| formula | space group | system | theory | remark | result | measured |
|---|---|---|---|---|---|---|
| Sc₆AsP₂Sb₂Bi | C2/m, No. 12 | - | GGA-PBEsol | - | formation energy -1.17 eV per atom | - |
| SrSi₂ | R3̄m, No. 166 | neutral Sr monovacancy, periodic cell with 24 atoms | rev-vdW-DF2 | - | mean density of states in a window of roughly ±0.4 eV centred on E_F 0.215 states/eV per atom | - |
| Ti2NbGe | P21/m | - | GGA-PBEsol | - | formation energy -0.41 eV per atom | - |
| (101̄0)-oriented SnTi₂ surface | P6₃/mmc, No. 194 | d_slab = 16.3 Å | PET-OMAD-S (machine-learned potential) | - | surface formation energy 1.78 J/m^2 | - |
| antifluorite IrK₂Br₆ | - | - | MACE-MPA-0 (machine-learned potential) | - | average volume per atom 33.0 Å^3/atom | - |
| AlMoNbC | P6₃mc, No. 186 | - | r2SCAN+SOC | - | mean density of states in a window of roughly ±0.4 eV centred on E_F 0.433 states/eV per atom | - |
| NpNaCO₅ | Pmn2₁, No. 31 | - | r²SCAN | - | maximum atom-resolved spin moment 2.160 μB | - |
| Ga8Te3Se4S | P1 | Br substituting for Te (site 1 of 3), 1 in 6 | rVV10 | - | length of lattice vector a 3.949 Å; unit cell dimension b 6.850 Å; lattice constant c 16.75 Å; average of the 3 shortest interatomic distances from the doping site 2.728 Å; atomic volume change ΔΩ/Ω_0 -0.268 % | - |
| IrO2 | P42/mnm | - | rMS-RPBEl | - | mean density of states in a window of roughly ±0.4 eV centred on E_F 0.480 states/eV per atom | - |
| CaHBr₂ | P1̄, No. 2 | I incorporated on the Br sublattice (site 2 of 2), 1/16 substitution | PET-OMat-S (machine-learned potential) | - | substitutional energy 0.66 eV | - |
| Bi₃Se₄ | R3̄m, No. 166 | - | PET-OMat-S (machine-learned potential) | doubtful: it includes the strain energy of another functional's geometry | formation energy -0.30 eV per atom | formation enthalpy -204.5 kJ/mol (powder, 298 K, EMF of concentration cells) |
| La6As2SeS3 | C2/m | neutral S-on-As antisite, 36-atom cell, from the pure elements | MACE-MPA-0 (machine-learned potential) | - | defect formation energy -1.04 eV | - |
| Al₅Cu | P3̄m1, No. 164 | - | DFT-LDA | - | mean density of states in a window of roughly ±0.4 eV centred on E_F 0.395 states/eV per atom | - |
| ZrSnK₂Se₄ | P2/m, No. 10 | neutral Se interstitial, 32-atom cell, μ_i = μ_i(pure element) | PET-OMat-S (machine-learned potential) | - | defect formation energy 0.79 eV | - |
| CaTi2O4-type Al₂MgO₄ | - | Ni incorporated on the Mg sublattice, 1/6 substitution | DFT-LDA | doubtful: it includes the strain energy of another functional's geometry | substitutional energy 4.81 eV | - |
| (010)-oriented ordered Ge₀.₅Si₀.₅O₂ surface | Cmmm, No. 65 | d_slab = 6.1 Å | GGA-PBEsol | - | E_vac − E_VBM 8.00 eV | - |